First-principles data

PBEsol gives LiSb₂ in Cmcm a lattice parameter a of 4.063 Å, a b lattice parameter of 16.68 Å, a unit-cell parameter c of 4.174 Å, a density of 5.880 g/cm³, an average nearest-neighbour interatomic distance of 2.973 Å and a d_min(Li–first shell) of 2.915 Å.
r2SCAN gives ThHg₂ in P6₃/mmc (under biaxial strain of -2.4% in the (10-10) plane) a calculated band gap of 0.00 eV.
revPBE gives BePdF₆ in R-3 a calculated min. direct gap of 1.567 eV.
In the lab, Cd0.5Zn0.5S0.5Se0.5 (wurtzite, P63mc) shows a band gap of 2.45 eV (film, 300 K, optical transmission). GW (G0W0@PBE) predicts that CdZnSSe in Pmm2 (+3.6% uniaxial strain along [010]) has a calculated band gap of 1.72 eV.
PBE predicts that CaMn₂S₃ in P-3m1 has a net spin moment of 1.62 μB/atom.
Measurements on YN (Fm-3m) find a smallest direct gap of 1.45 eV (powder, optical absorption edge). LDA (VWN) predicts that YN in P6₃/mmc has a calculated min. direct gap of 0.833 eV.
PET-MAD-S 1.6 (machine-learned potential) predicts that Pb₂Hg₃S₅ in I-4m2 has an enthalpy of formation of -0.30 eV/atom.
PBEsol gives HfTiO2 in R-3m (at 10 GPa) a volume of 10.0 Å^3/atom.
Experiment gives CdS (F-43m) a band gap of 2.42 eV (sphalerite, 298 K). HSE06@PBE gives zinc-blende CdS in F-43m a calculated band gap of 2.03 eV.
Experimentally, MgS (Fm-3m) has a volume of 17.61 Å³/atom (diffraction). r2SCAN gives niningerite (MgS) a volume of 17.5 Å^3/atom.
LDA predicts that Cd₄Te₃Se in P-43m (+3% biaxial strain in (111), no Poisson relaxation) has an average nearest-neighbour interatomic distance of 2.739 Å, a d_min(Se–first shell) of 2.686 Å and a d_max from Se to its first coordination shell of 2.703 Å.
PBEsol predicts that Li₂TaNbO₆ in C2 (uniaxial strain ε = +2.4% along [010]) has a lattice parameter a of 4.998 Å, a b lattice parameter of 9.825 Å, a unit-cell parameter c of 5.042 Å, a density of 5.246 g/cm³, an average nearest-neighbour interatomic distance of 1.973 Å and a d_min(Li–first shell) of 2.047 Å.
PBE gives Pb₂ZnS₂Te in I4mm (at a pressure of 3 GPa) a volumetric change of -6.609 %.
Measurements on ScNbO4 (monoclinic wolframite-type, P2/c) find a band gap of 4.8 eV (powder, UV-vis diffuse reflectance). HSE06 gives ScNbO₄ in P-4m2 a calculated band gap of 3.32 eV.
PBEsol predicts that HfSiC₂ in P3m1 has a hole eff. mass (directional harmonic avg.) of 0.896 mₑ.
PBEsol gives BaCuTiO₄ in I4mm (at a pressure of 6 GPa) an average DOS within approximately ±0.2 eV of the Fermi level of 0.091 states/eV per atom.
HSE06@PBE predicts that HfSiO₄ in C2/c (same cell size and shape as GeSiO₄) has a calculated min. direct gap of 6.025 eV.
In experiments on TlInTe2 (I4/mcm), a = 8.494 Å. r2SCAN gives tetragonal TlInTe₂ in I4/mcm a density of 6.990 g/cm³, an average nearest-neighbour interatomic distance of 3.035 Å, a lattice parameter a of 8.658 Å, a unit-cell parameter c of 7.282 Å and an average of the 2 shortest interatomic distances from the Te site of 2.833 Å.
PET-OMat-S (machine-learned potential) predicts that NbW₂TaSi₅ in Cm has a G_VRH of 112.7 GPa, a Young's modulus (Voigt–Reuss–Hill average) of 282.4 GPa, a ν (Hill average) of 0.253, an aggregate compressional wave velocity V_P of 5.957 km s⁻¹, a S-wave velocity of the polycrystalline material of 3.428 km s⁻¹ and a θ_D^el of 459.2 K.
PBE+D3(BJ) predicts that high-temperature clinoenstatite (MgSiO3) in C2/c has a ΔE relative to Ibam of -72.78 meV atom⁻¹.
r2SCAN predicts that SnGe₄Si₇ in Cm has a volume of 22.0 Å^3/atom.
MACE-MPA-0 (machine-learned potential) gives HfSnSi2O8 in Immm a G_VRH of 128.1 GPa and a Young's modulus (Voigt–Reuss–Hill average) of 323.1 GPa.
PBEsol predicts that FeLa₂BiO₆ in R-3 has a volume of 14.3 Å^3/atom.
PET-OMAD-S (machine-learned potential) gives Ti₄B₃C in Pm (under biaxial strain of +2.4% in the (001) plane) a strain energy E_s of 16.69 meV atom⁻¹ and a mean in-plane stress σ_∥ (positive = tensile) of 10.68 GPa.
PBE predicts that Lu₂ZnS₄ in Fd-3m has a bulk elastic modulus of 70 GPa.
As measured, GaN (P63mc) has a band gap of 3.4 eV (2H). PBE predicts that GaN has a calculated band gap of 1.74 eV.
PET-OMAD-S (machine-learned potential) gives Ti₂TaNbN₄ in R3m (under biaxial strain of -1.6% in the (0001) plane) a strain energy E_s of 6.102 meV atom⁻¹ and a mean in-plane stress σ_∥ (positive = tensile) of -6.129 GPa.
PET-MAD-S 1.6 (machine-learned potential) gives GaInY₂N₄ in P4/mmm an elastic stiffness constant C44 of 106.3 GPa.
PBE gives WMoN₂ in Cc (under biaxial strain of -1% in the (001) plane) an average DOS within approximately ±0.4 eV of the Fermi level of 0.399 states/eV per atom, a strain energy E_s of 3.969 meV atom⁻¹ and a mean in-plane stress σ_∥ (positive = tensile) of -6.324 GPa.
r2SCAN gives Hf3ZrO8 in P-1 a volume of 11.1 Å^3/atom.
PBEsol predicts that LaGdB₁₂ in Fm-3m has a net spin moment of 0.48 μB/atom.
PBEsol predicts that SrCaHfIrO₆ in I-4 (uniaxial strain ε = +1.5% along [100]) has an average DOS within approximately ±0.2 eV of the Fermi level of 0.450 states/eV per atom, a degree of spin polarisation around E_F of -46.06 %, a max. atomic spin moment m_s of 0.513 μB, a strain energy E_s of 1.350 meV atom⁻¹ and a tension-positive uniaxial stress of 2.422 GPa.